Computed values

We ran SevenNet-0+D3(BJ) (machine-learned potential) on ordered WS1.25Te0.75 [P3m1] (+2% [1-100] uniaxial strain) and found that its average volume per atom is 20.1 Å3/atom. When NdAlGe [I4_1md] is calculated with SevenNet-l3i5 (machine-learned potential), the average volume per atom is 22.5 Å3/atom. When SnSi2CGe2 [P3m1] (-3% [0001] uniaxial strain) is calculated with WC, the average volume per atom is 19.4 Å3/atom. When LaB2 [I4/mmm] is calculated with PBE, the average volume per atom is 19.0 Å3/atom. When ordered InSb0.25As0.75 [P3m1] is calculated with LDA, the average volume per atom is 29.1 Å3/atom. When Mn6SiSnC2 [P4/mmm] is calculated with LDA, the average volume per atom is 10.6 Å3/atom. When Cd3Se2Te [P-3m1] is calculated with r2SCAN, the average volume per atom is 24.7 Å3/atom. We ran PBE on Hf2ZrNbO8 [Pmm2] and found that its average volume per atom is 11.2 Å3/atom. When InAl2As3 [I-4m2] is calculated with PBEsol, the average volume per atom is 24.6 Å3/atom. When B8 barium oxide is calculated with optB88-vdW, the average volume per atom is 20.8 Å3/atom. We ran PBE on Li2Na3Ag3Se4 [Cm] and found that its average volume per atom is 24.2 Å3/atom. When TaMoN2 [Pmm2] is calculated with MACE-MPA-0 (machine-learned potential), the average volume per atom is 10.5 Å3/atom. When HgCdSTe [R3m] is calculated with PBE, the average volume per atom is 31.1 Å3/atom. We ran PBE on Hf3Si3N8 [R3] (+1.5% [0001] uniaxial strain) and found that its average volume per atom is 11.9 Å3/atom. When L12 Pt3Ni [Pm-3m] is calculated with PBE (remark: not the ground state), the average volume per atom is 14.6 Å3/atom. We ran PBEsol on InGa6AlN8 [Pm] (-0.5% biaxial strain in the (010) plane) and found that its average volume per atom is 11.6 Å3/atom. When InAlO3 [R3m] (-3% biaxial strain in the (11-20) plane) is calculated with PBEsol, the average volume per atom is 10.6 Å3/atom. When Ni2In-type dicobalt germanide (pressure: 5 GPa) is calculated with r2SCAN, the average volume per atom is 10.9 Å3/atom. We ran PBE on fcc titanium and found that its average volume per atom is 17.4 Å3/atom. In the lab, Ti (P63/mmc) shows a volume of 17.64 Å³/atom (diffraction). We ran optB88-vdW on Pb3SnS4 [P4/mmm] ((110) in-plane biaxial strain of +1.6%) and found that its average volume per atom is 27.2 Å3/atom. We ran PBE+D3(BJ) on Re2S3Te [Imm2] and found that its average volume per atom is 19.2 Å3/atom. When TiRuO3 [R3c] (+1% [0001] uniaxial strain) is calculated with r2SCAN, the average volume per atom is 10.3 Å3/atom. We ran PBE on hexagonal molybdenum phosphide ((0001) in-plane biaxial strain of +2.4%) and found that its average volume per atom is 15.0 Å3/atom. Experiment gives unstrained MoP (P-6m2) a volume of 14.35 Å³/atom (diffraction). When tetragonal perovskite strontium zirconate is calculated with rigid-ion Morse (force field), the average volume per atom is 14.1 Å3/atom. As measured, SrZrO3 (Pnma) has a volume of 13.79 Å³/atom (diffraction). When In5GaN6 [P3m1] (-1% [0001] uniaxial strain) is calculated with GFN1-xTB (tight binding), the average volume per atom is 16.5 Å3/atom. We ran PET-OMAD-S (machine-learned potential) on PZT 50/50 [P4/mmm] (pressure: 3 GPa) and found that its average volume per atom is 12.9 Å3/atom. We ran PBEsol on gold monosulfide [F-43m] and found that its average volume per atom is 21.5 Å3/atom. We ran LDA on Au3Sn [P-6m2] and found that its average volume per atom is 18.5 Å3/atom. We ran PBEsol on nickel oxide [R-3m] ((11-20) in-plane biaxial strain of +3%) and found that its average volume per atom is 9.0 Å3/atom. In experiments on unstrained NiO (Fm-3m), the volume is 9.08 Å³/atom (diffraction). When B3 beryllium sulfide is calculated with PET-OMat-S+D3(BJ) (machine-learned potential), the average volume per atom is 14.0 Å3/atom. We ran PBEsol on TiCo6Si6 [P6/mmm] and found that its average volume per atom is 11.4 Å3/atom. We ran PBE on Cd2OTe [P3m1] and found that its average volume per atom is 25.4 Å3/atom.